DFT results

crystal & space group & case & measured & method & remark & result \\
\hline
pyrochlore Cd$_{2}$Re$_{2}$O$_{7}$ & - & - & a = 10.226 Å (cubic pyrochlore, 300 K, powder X-ray diffraction) & PBE0 & - & a-axis lattice constant 10.209 angstrom \\
TiB & Pnma & - & a = 6.14, b = 3.06, c = 4.57 Å (polycrystal, Debye-Scherrer X-ray powder diffraction, on the paper's own axes) & HSE06+D3 & - & a-axis lattice constant 5.991 angstrom; lattice constant b 2.994 angstrom; c 4.471 angstrom \\
Ba$_{2}$GaSe$_{4}$ & P2$_{1}$/c & - & band gap = 1.63 eV (UV/vis/NIR diffuse reflectance) & r2SCANh & - & calculated E$_{gap}$ 1.97 eV \\
CdCl2-type CoCl$_{2}$ & - & - & optical gap = 3.35 eV (single crystal, charge-transfer absorption edge) & r2SCAN+rVV10 & - & calculated E$_{gap}$ 1.52 eV \\
BaEu$_{2}$ZnO$_{5}$ & Pnma & - & volume = 14.48 Å³/atom (diffraction) & DFT (PBE) & - & average volume per atom 14.8 Å³ per atom \\
siderite (FeCO$_{3}$) & R$\bar{3}$c & - & formation enthalpy = -747.68 kJ/mol, or -1.5498 eV/atom (siderite, 298 K) & HSE06+D3 & D3 may have made this false & formation enthalpy -1.62 eV/atom \\
Cr3C2 & Pnma & - & bulk modulus = 319 GPa (polycrystal, ultrasonic interferometry) & r2SCAN+rVV10 & - & bulk modulus K 242 GPa \\
Ba$_{2}$B$_{6}$O$_{9}$(OH)$_{4}$ & P2$_{1}$ & - & - & AM05 & - & calculated E$_{gap}$ 5.51 eV \\
B2 LaMg & Pm-3m & - & a = 3.965 Å (CsCl type, 298 K) & SCAN & - & a-axis lattice constant 3.964 angstrom \\
hexagonal YAlO$_{3}$ & - & - & a = 3.678, c = 10.52 Å (hexagonal) & DFT (PBE) & - & a-axis lattice constant 3.478 angstrom; c 11.458 angstrom \\
cubic BaF$_{2}$ & Fm$\bar{3}$m & - & formation enthalpy = -287.7 kcal/mol & revPBE & - & formation enthalpy -3.78 eV/atom \\
GaAs & - & on the r2SCAN structure & band gap = 1.5 eV (300 K) & r2SCAN0 & - & calculated E$_{gap}$ 2.20 eV \\
B1 PbSe & - & - & zone-centre TO phonon = 44 cm⁻¹ (NaCl type, 77 K) & PBE0 & without LO-TO splitting & maximum zone-center phonon frequency (no LO-TO splitting) 22 1/cm \\
B2 RuAl & Pm$\bar{3}$m & - & - & DFT (PBEsol) & - & second-order elastic constant C$_{33}$ 340 GPa; second-order elastic constant C$_{44}$ 135 GPa; second-order elastic constant C$_{66}$ 135 GPa \\
K2EuSiSe5 & P21/c & - & - & r2SCAN+rVV10 & - & a-axis lattice constant 11.621 angstrom; lattice constant b 9.776 angstrom; c 8.822 angstrom; beta 91.28 degrees \\
TlBiTe$_{2}$ & R$\bar{3}$m & - & a = 4.527 Å (X-ray diffraction) & DFT (PBE) & - & a-axis lattice constant 4.585 angstrom; c 23.926 angstrom \\
C54 TiSi$_{2}$ & - & - & bulk modulus = 148.9 GPa (single crystal, Hill average of Nakamura's measured elastic constants) & DFT (PBE) & - & bulk modulus K 142 GPa \\
α-WB & - & - & - & vdW-DF2 & - & second-order elastic constant C$_{33}$ 479 GPa; second-order elastic constant C$_{44}$ 189 GPa; second-order elastic constant C$_{66}$ 210 GPa \\
D022 NbAl$_{3}$ & - & - & - & rVV10 & - & formation enthalpy -0.42 eV/atom \\
K2Zn(CN)4 & Fd-3m & - & - & RPBE & - & calculated minimum vertical gap between the valence and conduction bands 6.19 eV \\
bcc Ta & - & - & longitudinal speed of sound = 4.1 km/s (polycrystal, 293 K), transverse speed of sound = 2.09 km/s, Debye temperature = 240 K (low-temperature value) & vdW-DF3-opt2 & - & longitudinal velocity of sound 4.16 km/s; transverse elastic wave velocity 1.95 km/s; characteristic Debye temperature Θ 250 K \\
Na$_{2}$Mg(CO$_{3}$)$_{2}$ & R$\bar{3}$ & - & - & AM05 & - & calculated E$_{gap}$ 4.49 eV \\
rocksalt CrN & Fm$\bar{3}$m & on the r2SCAN structure & - & mTASK & - & calculated minimum vertical gap between the valence and conduction bands 0.76 eV \\
SmScO3 & Pnma & - & a = 5.759, b = 7.963, c = 5.528 Å (orthorhombic perovskite, Pnma setting, powder X-ray diffraction, on the paper's own axes) & vdW-DF3-opt2 & - & a-axis lattice constant 5.774 angstrom; lattice constant b 7.947 angstrom; c 5.507 angstrom \\